Simulation summary

- Cs₂KInF₄ (space group Cm): HSE06 hybrid DFT V/N 25.8 Å³/atom
- HfTiZnN (space group Cmcm): HSE06 hybrid DFT V/N 13.7 Å³/atom
- Ba2LaRh (space group P4/nmm): PET-OMat-S (machine-learned potential) V/N 43.2 Å³/atom
- Hf₃TiV₆Mo₄ (space group Cm): r2SCAN meta-GGA V/N 15.8 Å³/atom
- Au₅Al (space group P-62m): GGA-PBEsol V/N 16.6 Å³/atom
- Sc2Pd2Sn (space group R-3m): r²SCAN+SOC V/N 18.3 Å³/atom
- KNaZnO₂ (space group C2/c): HSE06 hybrid DFT V/N 15.1 Å³/atom [experiment: KNaZnO2 (P21/c): volume 15.13 Å³/atom (diffraction)]
- chalcopyrite copper gallium diselenide: GGA-PBEsol V/N 21.7 Å³/atom [experiment: volume 21.76 Å³/atom (293 K, diffraction)]
- Nb₄GeC₂Sb (space group P-6m2): GGA-PBEsol V/N 14.8 Å³/atom
- aluminium chloride (space group R-3): rVV10 V/N 22.4 Å³/atom [experiment: AlCl3 (C2/m): volume 22.09 Å³/atom (diffraction)]
- Rb3CoH6 (space group Fm-3m): MACE-MPA-0 (machine-learned potential) V/N 15.0 Å³/atom
- Ti₂Sn₃S₄Se₆ (space group Cm): PET-OMat-S+D3(BJ) (machine-learned potential) V/N 22.7 Å³/atom
- TiNb₂Ru₃ (space group P4/mmm): r2SCAN meta-GGA V/N 15.3 Å³/atom
- Rh2Ni3 (space group R-3m): SevenNet-l3i5 (machine-learned potential) V/N 12.4 Å³/atom
- orthorhombic perovskite MgTiO3 (space group Pnma): r2SCAN meta-GGA V/N 9.8 Å³/atom [experiment: MgTiO3 (R-3): volume 10.26 Å³/atom (diffraction)]
- NiHfAs₂ (space group Pnma): SevenNet-0 (machine-learned potential) V/N 16.7 Å³/atom
- In₂PSb (space group P2₁/m): GGA-PBEsol V/N 23.5 Å³/atom
- Co2WGe2 (space group Fmmm): SevenNet-l3i5 (machine-learned potential) V/N 13.6 Å³/atom
- Ba₂Sr₃Pd (space group Immm): r2SCAN meta-GGA V/N 51.1 Å³/atom
- HfZrSn2S8 (space group P2/m): rev-vdW-DF2 V/N 22.8 Å³/atom
- Sn₂MgO₃ (space group Pmn2₁): GGA-PBEsol V/N 18.5 Å³/atom
- CaMgIn (space group Pnma): AM05 V/N 27.2 Å³/atom
- Ag₈In₂Sn (space group C2/m): PET-MAD-S 1.6 (machine-learned potential) V/N 18.8 Å³/atom
- ScZrSi (space group P4/nmm): r2SCAN meta-GGA V/N 20.5 Å³/atom